Simulation summary

tetragonal InPt2Y2Lu3 [I-42m] / r2SCAN meta-GGA / max. atomic moment 0.05 μB / magnetization 0.03 T / magnitude of the spin polarization at the Fermi level 2 %
orthorhombic NaBOTe [Cmc2_1] / r2SCAN+rVV10 / volumetric mass density 3.30 g/cm3 / ΔE vs. competing phases 185 meV/atom / crystal binding energy relative to isolated atoms 4.52 eV atom⁻¹
orthorhombic HfCdRbF7 [Cmcm] / r2SCAN meta-GGA / magnetization M 0.00 μB per atom
Ca2NdNbO6 [R3] / r2SCAN meta-GGA / atomic volume 13.9 A^3/atom
hexagonal CuTmSi [P6_3/mmc] / r2SCAN meta-GGA (remark: 4f moments left out) / magnetization M 0.00 μB per atom; vs experiment: saturation moment per atom 2.03 μB (Ni2In type)
Mg2(difluoroterephthalate)(terephthalate)(dabco) / r2SCAN-D4 / −ΔE_ads(NF3) 21.0 kJ mol⁻¹ / density (calc.) 0.743 g/cm3 / largest pore cavity diameter d_LCD 9.09 angstrom / restricting pore diameter 7.3 angstrom
NV⁻ in diamond with back Si at (+0.1, +0.1, 0)% strain, 0.5% ¹³C and 10% ²⁹Si / our DFT code (PBE, 216 sites) and PyCCE / isotropic hyperfine coupling of ¹³C at C1 129 MHz / expected number of nuclear memories per defect 0.268 / FID time T2* 3.81 µs / T2,echo 1.93 ms
orthorhombic Sn2AuCs [Cmcm], (010) face / r2SCAN meta-GGA / surface energy γ 0.22 J/m²
tetragonal Cd3GeO5 [P4/nmm] / HSE06 hybrid DFT / computed minimum direct energy gap 1.98 eV
monoclinic BiRbCs2F6 [P2_1/c] / r2SCAN meta-GGA / atomic volume 23.3 A^3/atom; vs experiment: BiRbCs2F6 (Fm-3m): volume 22.96 Å³/atom (diffraction)
Mg2ScSbO6 [R3] / r2SCAN meta-GGA / magnetization M 0.00 μB per atom
Al3BC [P63/mmc], (0001) surface / r2SCAN+rVV10 (remark: may be polar) / surface energy γ 1.98 J/m²
orthorhombic Sr2OI2 [Ibam] / HSE06 hybrid DFT / computed minimum direct energy gap 4.45 eV
Ca–S complex in Ga32In4N36 / HSE06 with charge correction, and PBE+U band edges corrected to HSE06 / energy of the defect level above the VB edge 0.5273 eV / energy of the luminescence band 1.91 eV
Al-doped 4H-SiC (10^18 cm⁻³) grown at 1400 °C with an anion share of 1 / HSE06 defect energies in mass action / log10 of the hole concentration in cm⁻³ 17.05 / dopant supersaturation -0.680 eV
cubic Pd3Rh4Mg4P6 [Pm-3n] / r2SCAN meta-GGA / atomic volume 14.6 A^3/atom
cubic Pa3Si [Pm-3m], (100) face / DFT (PBE) / surface energy γ 1.57 J/m²
1e15 cm⁻³ doped Al3GaAs3Sb of thickness 1 µm / VASP (PBE) / VBR 28.6 V / log₁₀ tunnelling current density at breakdown -2.35 A/cm² / electron-initiated impact ionisation threshold 2.28 eV / v_drift of electrons at breakdown 0.606 10⁷ cm/s
trigonal GaInTeO6 [P312] / r2SCAN+rVV10 / atomic volume 11.3 A^3/atom
tetragonal cesium azide / r2SCAN+rVV10 / volumetric mass density 3.46 g/cm3 / ΔE vs. competing phases -20 meV/atom / crystal binding energy relative to isolated atoms 4.04 eV atom⁻¹; vs experiment: density 3.5 g/cm³ (approximate)
tetragonal Al2Pt2Ba [I4/mmm], (103) face / r2SCAN meta-GGA / surface energy γ 0.86 J/m²
hexagonal AlB2 (aluminum diboride) [P6/mmm], (0001) face / PET-MAD / energy of the H2 dissociation transition state, optimised and evaluated with a machine-learned interatomic potential 0.37 eV / E_ads(dissociated H2, adjacent fragments, MLIP//MLIP) -1.57 eV
Ti5(CN2)N4 [R-3m] / r2SCAN meta-GGA / atomic volume 9.7 A^3/atom
rhombohedral AlInS3 [R3m] / HSE06 hybrid DFT / atomic volume 23.3 A^3/atom
monoclinic ZnBiO2Cl [P2_1/m] / HSE06 hybrid DFT / computed Eg 4.63 eV
trigonal Pb2BrF3 [P-3m1] / HSE06 hybrid DFT / computed minimum direct energy gap 5.03 eV
monoclinic LaPb4KF12 [C2/m] / r2SCAN meta-GGA / magnetization M 0.00 μB per atom
trigonal Hg2Hf4CN2 [P-3m1] / r2SCAN+rVV10 / atomic volume 14.9 A^3/atom
Si: the Si(001) surface with 1 O, 1 Si and 1 H added, structure f5dd26 / our DFT code (PBEsol) / relative energy (starting structure = 0) 1.23 eV
C dopant in Al8Ga28N36 / HSE06 with charge correction, and PBE+U band edges corrected to HSE06 / energy of the defect level above the VB edge 1.110 eV
trigonal UY2O6 [P-3m1] / PET-OMat, on slabs that it relaxed and DFT didn't / weighted surface energy of the Wulff shape (slabs relaxed by MLIP only) 0.70 J/m² / surface area contribution of the main facet family to the equilibrium morphology (slabs optimised with an ML potential alone) 88 % / Wulff shape flatness (slabs relaxed with an MLIP only) 1 / equilibrium crystal shape (ECS) elongation from MLIP-only slab relaxations 1.4 / Wulff shape sphericity from slabs relaxed only with a machine-learned potential 0.82
CaPbGe2Cl14 [P-31c], (0001) surface / HSE06, with the vacuum from r2SCAN+rVV10 / ionization energy (HSE06) 9.06 eV / electron affinity χ of the lowest-energy surface calculated with HSE06 6.00 eV